DFT results

* intermetallic HfIrPtNi (Pmmm): LDA mean atomic volume 14.3 Å^3/atom
* Sc₂Zn₃Ge (scandium zinc germanide) (R3̄m): PBEsol mean atomic volume 16.3 Å^3/atom
* tetragonal VLaO₄ (I4₁/amd), 4.5 GPa: r2SCAN mean atomic volume 14.7 Å^3/atom [measured: VLaO4 (P21/c) at ambient pressure: volume = 13.90 Å³/atom (293 K, diffraction)]
* intermetallic Ba₂AuCu (Fm3̄m): PBEsol mean atomic volume 29.2 Å^3/atom
* RbK₂ScCl₆ (rubidium potassium scandium chloride) (R3̄), +0.5% axial strain in the [112̄0] direction: r2SCAN mean atomic volume 32.2 Å^3/atom
* 15R-SiC (R3m), +1.6% uniaxial strain along [11-20]: Tersoff (force field) mean atomic volume 10.5 Å^3/atom [measured: unstrained SiC (P3m1): volume = 10.33 Å³/atom (diffraction)]
* Hf₃InN (hafnium indium nitride) (Pm3̄m): HISS mean atomic volume 17.6 Å^3/atom
* Ga₂In₂P₂SbAs (P2): LDA mean atomic volume 24.8 Å^3/atom
* half-Heusler AlLiSi: PBEsol mean atomic volume 17.1 Å^3/atom [measured: volume = 17.38 Å³/atom (diffraction)]
* MoW₃O₁₂ (molybdenum tungsten oxide) (Cm): PBE0 mean atomic volume 13.9 Å^3/atom
* LuSr₂PO₆ (Fm3̄m): SevenNet-0 (machine-learned potential) mean atomic volume 12.1 Å^3/atom
* As₂Te₂Se (Immm): MACE-MPA-0 (machine-learned potential) mean atomic volume 27.1 Å^3/atom
* ZrMo₂N₃ (zirconium molybdenum nitride) (R32): PBEsol mean atomic volume 10.4 Å^3/atom
* Na2PdH6 (Fm-3m), +3% uniaxial strain along [001]: MS0 mean atomic volume 10.7 Å^3/atom
* Ge₄RuP₄ (P1), under biaxial strain of +3% in the (001) plane: PBEsol mean atomic volume 18.6 Å^3/atom
* Cs₂PbF₆ (cesium lead fluoride) (P3̄m1), 3 GPa: vdW-DF3-opt2 mean atomic volume 17.9 Å^3/atom
* Ruddlesden–Popper antiperovskite Li₇O₂Br₃: vdW-DF3-opt1 mean atomic volume 13.7 Å^3/atom [measured: volume = 14.66 Å³/atom (diffraction)]
* HI (Cmc2₁), 1 GPa: PET-OMAD-S+D3(BJ) (machine-learned potential) mean atomic volume 21.1 Å^3/atom [measured: HI (C2/c) at ambient pressure: volume = 28.91 Å³/atom (diffraction)]
* W₂AlC (tungsten aluminum carbide) (P6₃/mmc), under biaxial strain of -1.5% in the (101̄0) plane: r²SCAN+D3(BJ) mean atomic volume 12.8 Å^3/atom
* BaCd2AgZn (Fmm2): MACE-MPA-0 (machine-learned potential) mean atomic volume 26.6 Å^3/atom
* InNaSeTe (R3m): PBEsol mean atomic volume 34.6 Å^3/atom
* MgCdZn2 (Cmmm): r2SCAN mean atomic volume 17.8 Å^3/atom
* K₂YBiS₄ (potassium yttrium bismuth sulfide) (P2/m): r2SCAN mean atomic volume 26.6 Å^3/atom
* SiGe (P-6m2): rSCAN mean atomic volume 21.4 Å^3/atom